Crystal  Symmetry  Case  Theory  Result  measured
AlGaHgSiAs4 (100)  I-4, tetragonal  -  DFT-r2SCAN  ionization potential 5.20 eV  -
Si13As9  P2/m, monoclinic  temperature: 300  DFT-r2SCAN  four-phonon contribution to the total scattering rate of heat-carrying phonons at room temperature (BTE, r2SCAN) 8.2 %; Λ50 at room temperature (phonon BTE, r2SCAN) 228.7 nm  -
Mo4TaTiSc4C10  R-3m, rhombohedral  -  DFT-r2SCAN  modulus of elasticity in shear 140 GPa; elastic modulus 356 GPa  -
Ag2Mg2CdTe4  C2/m  (021) surface  r2SCAN+rVV10  surface formation energy 0.45 J/m²  -
Sn3NiCa  I4mm, tetragonal  -  DFT-r2SCAN  E_form -0.36 eV/atom  -
PtNi2Co3  Cmmm, orthorhombic  -  DFT-r2SCAN  total magnetic moment per atom 1.27 μB/atom  -
SrLiAsO4  P31c, trigonal  -  DFT-r2SCAN  clamped-ion dielectric permittivity ε(∞) 2.84; minimum optical phonon frequency at q = 0 72 cm-1; maximum phonon frequency ω_max at Γ (with NAC) 909 cm-1; average polar-mode frequency ⟨ω⟩ 179 cm-1  -
Heusler SnTiCo2  Fm-3m, cubic  -  DFT-r2SCAN  largest atomic magnetic moment 1.25 Bohr magnetons; saturation magnetization 0.42 T; absolute spin polarisation at the Fermi level 100 %; E(lowest non-FM order) − E(FM) 122 meV per magnetic atom  ordered moment = 1.03 μB (for Co, Moment per Co), net moment = 0.492 μB/atom (at 5 K, by SQUID magnetometry, on a polycrystal)
Be2CuNi  Fm-3m, cubic  -  DFT-r2SCAN  volume 9.1 Å3/atom  -
VTaO5  Pnma, orthorhombic  -  r2SCAN+U+rVV10  computed minimum vertical gap between the valence and conduction bands 2.60 eV  -
Hf3In2P2  R-3m  -  DFT-r2SCAN  E_form -0.79 eV/atom  -
CrNdB4 (041)  Pbam, orthorhombic  -  DFT-r2SCAN  surface formation energy 2.34 J/m²  -
CdAsP  I212121, orthorhombic  temperature: 600, bands: hse06, carriers: holes, doping: 19  AMSET without the carriers' screening of phonons (r2SCAN's bands fitted to HSE06's, with spin-orbit coupling)  μh (AMSET, 600 K) 32 cm2/V·s; μh (AMSET, 600 K, second-best axis) 27 cm2/V·s; Fröhlich scattering fraction for holes in the impurity-free crystal at 600 K 99 %; hole POP scattering rate at 600 K (undoped crystal) 96.2 per ps; hole drift mobility μ computed using AMSET at a carrier density of 10¹⁹ cm⁻³ and 600 K 29 cm2/V·s; AMSET-predicted p-type electrical conductivity at a carrier density of 10¹⁹ cm⁻³ and T = 600 K 47 S/cm  -
InSBr  Pbca, orthorhombic  -  DFT-HSE06  computed minimum vertical gap between the valence and conduction bands 3.24 eV; density 3.51 g/cc; signed distance to the hull of all other phases (positive above) 21 meV atom⁻¹  -
Cd2SbAs  Pca21  temperature: 600, bands: hse06, carriers: holes, doping: 19  AMSET without the carriers' screening of phonons (r2SCAN's bands fitted to HSE06's, with spin-orbit coupling)  Seebeck coefficient calculated with AMSET at 600 K and a hole concentration of 10¹⁹ cm⁻³ 247 uV/K; AMSET power factor S²σ at optimal hole doping at 600 K 11.9 μW/(cm K²); maximum p-type power factor along the best axis at 600 K from AMSET 17.9 μW/(cm K²); thermoelectric power factor (PF) anisotropy ratio, best/worst axis, with hole doping optimized for the best axis (AMSET, T = 600 K) 2.4; peak p-type ZT at 600 K with an assumed lattice thermal conductivity 0.47  -
V3O7  I4/mmm, tetragonal  -  DFT-r2SCAN  volume 11.6 Å3/atom  -
Sc7SiS5  Cmcm, orthorhombic  -  DFT-r2SCAN  computed bandgap energy 0.00 eV  -
Os2Sn6CaF6  Fm-3m, cubic  -  DFT-r2SCAN  total magnetic moment per atom 0.00 μB/atom  -
InCdMgAsSe2  P63mc, hexagonal  -  DFT-r2SCAN  E_form -0.86 eV/atom  -
Ni2TcNb5B6 (312)  Cm, monoclinic  spin-unpolarized  DFT-r2SCAN  surface formation energy 3.13 J/m²  -
MgGeSe3  C2/m, monoclinic  -  DFT-r2SCAN  computed minimum vertical gap between the valence and conduction bands 0.83 eV; computed band gap with SOC 0.62 eV  -
GaO  P42/m, tetragonal  -  DFT-r2SCAN  density 4.29 g/cc; signed distance to the hull of all other phases (positive above) 39 meV atom⁻¹; atomization energy per atom 4.57 eV/atom  -
SiTeSe  I212121, orthorhombic  -  r2SCAN+rVV10  E_form -0.28 eV/atom  -
CoFeMnSi  P42/mmc, tetragonal  -  DFT-r2SCAN  E_form -0.31 eV/atom  -